Computed values

formula & space group & system & theory & remark & mean atomic volume [A^3/atom] & lab value \\
\hline
Nb3WCo8Al4 & Pm-3m & - & DFT (PBEsol) & - & 12.7 & - \\
YTiPt6 & P4/mmm & - & MACE-MPA-0 (machine-learned potential) & - & 16.5 & - \\
IrCuO$_4$ & Cmmm & - & DFT-LDA & doubtful & 9.9 & - \\
VNb$_6$Au & Amm2 & - & PET-MAD-S 1.6 (machine-learned potential) & - & 17.5 & - \\
Al$_3$B$_5$N$_5$As$_3$ & P3m1 & - & rev-vdW-DF2 & - & 11.2 & - \\
Pd$_3$CuO & Pm$\bar{3}$m & - & r2SCAN meta-GGA & - & 13.9 & - \\
CsCaSbCl$_6$ & P312 & +0.5% biaxial strain parallel to (0001) & r2SCAN meta-GGA & - & 36.8 & - \\
BaLi$_2$Al & Cmcm & - & BEEF-vdW & - & 28.6 & - \\
WCrNi$_6$ & Pmm2 & - & r2SCAN meta-GGA & - & 11.3 & - \\
diamond cubic elemental tin & - & - & r2SCAN meta-GGA & - & 35.4 & volume 34.19 Å³/atom (diffraction) \\
Mg$_5$ZnSe$_3$Te$_3$ & P3m1 & +1.5% biaxial strain parallel to (11$\bar{2}$0) & HSE06 hybrid DFT & - & 29.6 & - \\
hexagonal-diamond germanium & P6$_3$/mmc & +1.5% biaxial strain parallel to (11$\bar{2}$0) & GFN1-xTB (tight binding) & - & 24.8 & unstrained Ge (Fd-3m): volume 22.63 Å³/atom (diffraction) \\
BaNiPb3 & I4mm & - & HSE06 hybrid DFT & - & 28.0 & - \\
HfAgF6 & R-3 & - & r2SCAN meta-GGA & - & 15.1 & - \\
Ru2Pd3Pt3 & C222 & - & HISS & - & 14.4 & - \\
Co3Si & Cmcm & - & PET-OMat-S (machine-learned potential) & - & 10.7 & - \\